First-principles data

[optB88-vdW] monoclinic Ga₃Al₃As₄Sb₂ (space group #8): theoretical band gap E_g = 0.35 eV
[PBE] orthorhombic ordered Sc₀.₅Al₀.₅N (space group #59): theoretical band gap E_g = 0.84 eV
[PW91] trigonal ordered In₀.₅Al₀.₅N (space group #156): theoretical band gap E_g = 0.91 eV; vs experimental value: In0.5Al0.5N (alloy, wurtzite, P63mc): optical gap = 2.56 eV (film, sputtered on sapphire, degenerate n-type 10^20-10^21 cm-3, Burstein-Moss shifted)
[PBE] monoclinic ordered GeS₀.₅Te₀.₅(010) surface (space group #8), t_film = 16.1 Å: theoretical band gap E_g = 0.87 eV
[LDA] NbW2CN2 (space group P-6m2), (11-20) surface, 5.8 Å film: theoretical band gap E_g = 0.00 eV
[PBEsol] orthorhombic FeSbAs(100) surface (space group #31), t_film = 6.1 Å (remark: doubtful): theoretical band gap E_g = 0.00 eV
[PBEsol] Sc2BiO4Br, (101) film, about 7 Å thick (on the ordered crystal's own axes), with Se for the outermost O: theoretical band gap E_g = 2.58 eV
[PBEsol] NaCl-type holmium bismuthide(001) surface, t_film = 6.3 Å: theoretical band gap E_g = 0.00 eV; vs experimental value: bulk HoBi (Fm-3m): band gap = 0 eV (metallic, no gap)
[PBE] orthorhombic TlAgTe (space group #62): theoretical band gap E_g = 0.61 eV
[HSE06@PBE] orthorhombic In₃P₂As (space group #44): theoretical band gap E_g = 1.09 eV
[r2SCAN] 6R-tantalum diselenide, atomically thin sheet, 3-layer: theoretical band gap E_g = 0.00 eV; vs experimental value: bulk TaSe2 (P63/mmc): band gap = 0 eV (a metal, no gap)
[PBEsol] InGaN2 (space group P3m1), (11-20) surface, 8.3 Å film: theoretical band gap E_g = 0.80 eV; vs experimental value: In0.5Ga0.5N (alloy, wurtzite, P63mc): band gap = 1.75 eV (film, 295 K, optical absorption)